First-principles data

As measured, unstrained ScN (Fm-3m) has a volume of 11.46 Å³/atom (diffraction).
Q: What does DFT-PBEsol give for rock-salt ScN (space group Fm-3m) (-1% biaxial strain in the (001) plane)?
A: The volume per atom is 11.0 Å³ per atom.

As measured, unstrained Cr2NaK3O8 (P-3m1) has a volume of 15.96 Å³/atom (diffraction).
Q: What does DFT (LDA) give for glaserite-type Cr₂NaK₃O₈ (-3% uniaxial deformation along [0001])?
A: The volume per atom is 14.2 Å³ per atom.

Q: What does PBE+D3(BJ) give for B₂NAs (space group Pmm2)?
A: The volume per atom is 12.6 Å³ per atom.

Task: estimate the revPBE+D3(BJ) result for BaCaF4 (space group R-3m).
Answer: volume per atom 17.5 Å³ per atom

Q: What does DFT-PBEsol give for inverse spinel Ga₂MgO₄ (space group Imma) (+1.5% uniaxial deformation along [001])?
A: The volume per atom is 10.2 Å³ per atom.

Task: estimate the PET-OMAD-S (machine-learned potential) result for the Ni-Al compound Ni₃Al₄ (space group C2/m) (under biaxial strain of +2.4% in the (100) plane).
Answer: volume per atom 14.4 Å³ per atom

Q: What does PET-MAD-S 1.6 (machine-learned potential) give for Be2Mn (space group P63/mmc)?
A: The volume per atom is 8.1 Å³ per atom.

Task: estimate the PET-OMat-S (machine-learned potential) result for K₄MnPtF₁₂ (potassium manganese platinum fluoride) (space group R-3m).
Answer: volume per atom 16.7 Å³ per atom

Q: What does DFT (r2SCAN) give for Ga₃Al₅As₈ (gallium aluminum arsenide) (space group P3m1) (under biaxial strain of -1.2% in the (11-20) plane)?
A: The volume per atom is 22.5 Å³ per atom.

Q: What does SevenNet-l3i5 (machine-learned potential) give for GeSi₂ (space group C2/m) (-3% uniaxial deformation along [100])?
A: The volume per atom is 21.1 Å³ per atom.

Q: What does DFT (r2SCAN) give for AlV₂C MAX phase (space group P6₃/mmc) (under an applied pressure of 3 GPa)?
A: The volume per atom is 11.6 Å³ per atom.

In experiments on W (Im-3m), the volume is 15.85 Å³/atom (298 K, diffraction).
Task: estimate the revPBE result for W.
Answer: volume per atom 16.3 Å³ per atom

Task: estimate the DFT-PBE result for TiSiO₄ (space group F-43m).
Answer: volume per atom 20.9 Å³ per atom

Task: estimate the GFN1-xTB (tight binding) result for In2GaAlN4 (space group Pm) (+3% biaxial strain in the (010) plane).
Answer: volume per atom 15.3 Å³ per atom

Experimentally, unstrained Ag (Fm-3m) has a volume of 17.05 Å³/atom (293 K, diffraction).
Q: What does DFT-PBEsol give for Ag (+1.5% uniaxial deformation along [110])?
A: The volume per atom is 16.6 Å³ per atom.

Q: What does DFT (r2SCAN) give for SnGe (space group P63mc)?
A: The volume per atom is 28.8 Å³ per atom.

Q: What does DFT (r2SCAN) give for PbSrTa₂O₆ (lead strontium tantalum oxide) (space group P4/mmm) (under biaxial strain of -0.75% in the (110) plane)?
A: The volume per atom is 13.1 Å³ per atom.

Q: What does DFT-PBEsol give for HfZrS₄ (hafnium zirconium sulfide) (space group I-4m2)?
A: The volume per atom is 22.7 Å³ per atom.

Task: estimate the MACE-MPA-0 (machine-learned potential) result for EuZnSe2 (space group R-3m).
Answer: volume per atom 24.0 Å³ per atom

Measurements on SiC (R3m) find a volume of 10.36 Å³/atom (diffraction).
Q: What does DFT-PBE give for SiC (space group Pmma)?
A: The volume per atom is 10.7 Å³ per atom.

Q: What does DFT-PBEsol give for GaAlP₂ (gallium aluminum phosphide) (space group R3m) (under an applied pressure of 1.5 GPa)?
A: The volume per atom is 19.9 Å³ per atom.

Q: What does PET-OMAD-S (machine-learned potential) give for Li₂ClF (space group P4/mmm) (-1.5% uniaxial deformation along [100])?
A: The volume per atom is 12.6 Å³ per atom.

Task: estimate the PET-MAD-S 1.6 (machine-learned potential) result for Al₂GaBN₄ (space group Pm).
Answer: volume per atom 9.4 Å³ per atom

Task: estimate the PET-OMat-S (machine-learned potential) result for Hf₃TiO₈ (hafnium titanium oxide) (space group Amm2).
Answer: volume per atom 11.0 Å³ per atom

Q: What does DFT-PBE give for NbOTe (space group Cmmm)?
A: The volume per atom is 18.9 Å³ per atom.

Task: estimate the Stillinger-Weber (force field) result for HgZnS₂ (mercury zinc sulfide) (space group Cm).
Answer: volume per atom 22.4 Å³ per atom

Q: What does DFT-PBEsol give for Al₃InP₂As₂ (space group I2₁2₁2₁)?
A: The volume per atom is 22.8 Å³ per atom.

Q: What does PET-OMat-S (machine-learned potential) give for Pd₄SiGe₃ (space group Pm)?
A: The volume per atom is 16.2 Å³ per atom.

Task: estimate the PET-OMat-S (machine-learned potential) result for ZrHf₂SiO₈ (space group Pmm2).
Answer: volume per atom 10.9 Å³ per atom

Q: What does PET-MAD-S 1.6 (machine-learned potential) give for Ru₃AgS₃ (ruthenium silver sulfide) (space group P6₃/m)?
A: The volume per atom is 16.5 Å³ per atom.

Task: estimate the SevenNet-l3i5 (machine-learned potential) result for CsRbZrCl₆ (cesium rubidium zirconium chloride) (space group F-43m).
Answer: volume per atom 33.4 Å³ per atom

Task: estimate the DFT-PBEsol result for InCuO (indium copper oxide) (space group Cmme) (remark: doubtful).
Answer: volume per atom 17.0 Å³ per atom